At the rev-vdW-DF2 level, a hafnium-on-zirconium substitution (next to 2 In and 10 Zr) in Zr5In [P-62m] (site fraction 1/30) shows a N(E) within ~0.4 eV of EF of 1.041 states/eV per atom.
At the SG4 level, a ruthenium-on-rhodium substitution in L21 Rh2CuSn (site fraction 1/16) shows a N(E) within ~0.4 eV of EF of 0.593 states/eV per atom.
According to mBEEF, a neutral tin monovacancy in CuAuSn [F-43m] (24 atoms per supercell) (remark: doubtful) has a N(E) within ~0.4 eV of EF of 0.370 states/eV per atom.
At the r²SCAN+SOC level, a titanium-on-vanadium substitution in V4W5 [I4/mmm] (12.5% Ti doping) shows a N(E) within ~0.4 eV of EF of 0.837 states/eV per atom.
At the HSE level, a (100) slab of In2Ga3AsSb4 [Imm2] (t_film = 6.6 Å) shows a calculated lowest direct band-gap energy E_dir of 0.725 eV.
At the LDA level, a selenium-on-sulfur substitution (next to 3 Cu and 1 Ge) in copper germanium sulfide [Imm2] (site fraction 1/15) (remark: doubtful: it includes the strain energy of another functional's geometry) shows a substitutional energy of 0.60 eV.
At the GGA-PBEsol level, the (110) surface of TiPdZnAl [F-43m] (4.4 Å film) shows a calculated bandgap energy of 0.00 eV.
According to HSE, the (001) surface of Ti2V3C4 [C2/m] (19.0 Å film) has a vacuum work function of 3.07 eV.
According to HSE, V3Cr2Ru [P4/mmm] (remark: doubtful: it includes the strain energy of another functional's geometry) has a ΔEf of 0.02 eV per atom.
At the PET-MAD-S 1.6 (machine-learned potential) level, yttrium niobate [I41/amd] shows a volume per atom of 14.5 Å^3/atom. In experiments on YNbO4 (C2/c), the volume is 12.22 Å³/atom (diffraction).
At the MVS level, a germanium-on-boron substitution (site 1 of 2) in huntite-type YAl3B4O12 (site fraction 1/8) shows a calculated maximum gap around the Fermi energy of 2.326 eV and a calculated occupied-unoccupied gap of 1.729 eV. As measured, undoped YAl3B4O12 (R32) has an optical gap of 7.29 eV (vacuum-ultraviolet transmission cutoff).
At the r²SCAN level, a (110) slab of CoPt4Ni [P4/mmm] (t_film = 7.7 Å) shows a vacuum work function of 5.25 eV.